formula, symmetry, functional, remark, energy of formation [eV per atom], measured
Ag2Ca, P6/mmm, MS2, doubtful: it includes the strain energy of another functional's geometry, -0.20, "Ag2Ca (KHg2 type, Imma): formation enthalpy = -72.31 kJ/mol (solution calorimetry)"